DFT results

AuBa2O2I (R-3m, No. 166)
functional: r2SCAN+rVV10
ΔHf: -2.10 eV/atom

Sn3Li(110) (I4/mmm, No. 139)
functional: r2SCAN+rVV10
E_surf: 0.48 J/m2

zinc-blende ZnS (F-43m)
functional: r2SCAN
ΔHf: -0.98 eV/atom
experimental value: formation enthalpy -205.98 kJ/mol (298 K, more stable of two crystalline forms)

Zn16OS15(211) (I-43m, No. 217)
functional: r2SCAN
remark: may be polar
E_surf: 0.93 J/m2

Ba2AgO2Br (R-3m), (0001) surface
functional: r2SCAN+rVV10
E_surf: 0.59 J/m2

CuSr2O2Cl (R-3m, No. 166)
functional: r2SCAN+rVV10
compression modulus: 58 GPa

zircon-type tantalum borate
functional: r2SCAN
volume: 8.8 Å3/atom
experimental value: volume 8.82 Å³/atom (diffraction)

AuSc (Pm-3m, No. 221)
functional: r2SCAN
volume: 19.4 Å3/atom
experimental value: volume 19.14 Å³/atom (diffraction)

LaSiBr (P-3m1)
functional: r2SCAN+D4
interlayer slip barrier per unit area: 0.86 meV/Å²
sliding energy barrier (higher value if there are two interlayer gaps): 0.86 meV/Å²

high-temperature monoclinic bismuth phosphate
functional: r2SCAN
calculated bandgap energy: 4.54 eV
experimental value: optical gap 4.2 eV (from a Tauc plot for an indirect gap, at an unstated temperature, by diffuse reflectance, on a powder)

beta-vanadium pentoxide
functional: r2SCAN+rVV10
compression modulus: 65 GPa
experimental value: V2O5 (Pmmn): bulk modulus 50 GPa

AlYCl (P-3m1, No. 164)
functional: r2SCAN+rVV10
volume: 24.9 Å3/atom

hexagonal tantalum diboride
functional: r2SCAN+rVV10
volume: 9.1 Å3/atom
experimental value: volume 8.81 Å³/atom (diffraction)

RhCu26 (Fm-3m)
functional: r2SCAN
magnetic moment: 0.00 μB/atom

CuSr2O2Br (R-3m, No. 166)
functional: r2SCAN
volume: 22.3 Å3/atom
experimental value: volume 22.21 Å³/atom (diffraction)

Mg2LaSi2 (P4/mmm, No. 123)
functional: r2SCAN
ρ_calc: 3.73 g/cm³
energy above the convex hull of competing phases: -26 meV/atom
cohesion energy: 3.86 eV/atom
D(EF): 0.30 per eV per atom

Os8Y3B6 (Fmmm, No. 69)
functional: r2SCAN+rVV10
ΔHf: -0.40 eV/atom

AlPa3(110) (I4/mmm, No. 139)
functional: r2SCAN+rVV10
work function φ: 3.68 eV

ZrCu2Zn (Fm-3m)
functional: r2SCAN+rVV10
compression modulus: 142 GPa

LaGeBr (P-3m1, No. 164)
functional: r2SCAN+rVV10
ρ_calc: 5.52 g/cm³
energy above the convex hull of competing phases: 59 meV/atom
cohesion energy: 4.73 eV/atom
D(EF): 0.34 per eV per atom

ordered In0.0625Ga0.9375N (P3m1, No. 156), against: water
functional: DD-RSH-CAM
calculated band gap energy Eg from DD-RSH-CAM: 3.38 eV

indium phosphide (InP), (110) slab
functional: r2SCAN+rVV10
E_surf: 0.85 J/m2
experimental value: surface energy 0.86 J/m² (single crystal, (110) face, indentation bend fracture)

GaSrSiH (P3m1, No. 156)
functional: r2SCAN+rVV10
magnetic moment: 0.00 μB/atom

Y2AsSe(110) (P4/mmm, No. 123)
functional: r2SCAN+rVV10
work function φ: 2.89 eV

GaBaSiH (P3m1, No. 156)
functional: HSE06
calculated minimum direct band gap: 1.53 eV

Ta3YO9 (P2_1/m, No. 11)
functional: r2SCAN
ΔHf: -3.32 eV/atom

ThMg2Ge2 (P4/mmm)
functional: r2SCAN
volume: 21.4 Å3/atom

In2IrLi(110) (Fm-3m, No. 225)
functional: r2SCAN
work function φ: 4.26 eV

ScAuAl (P-62c)
functional: r2SCAN
magnetic moment: 0.00 μB/atom

CuBa2O2Br (R-3m, No. 166)
functional: r2SCAN+rVV10
magnetic moment: 0.00 μB/atom

OsTa2B2 (P4/mnc, No. 128)
functional: r2SCAN+rVV10
volume: 11.8 Å3/atom

ZnIr2Zr2(001) (Immm, No. 71)
functional: r2SCAN
E_surf: 1.98 J/m2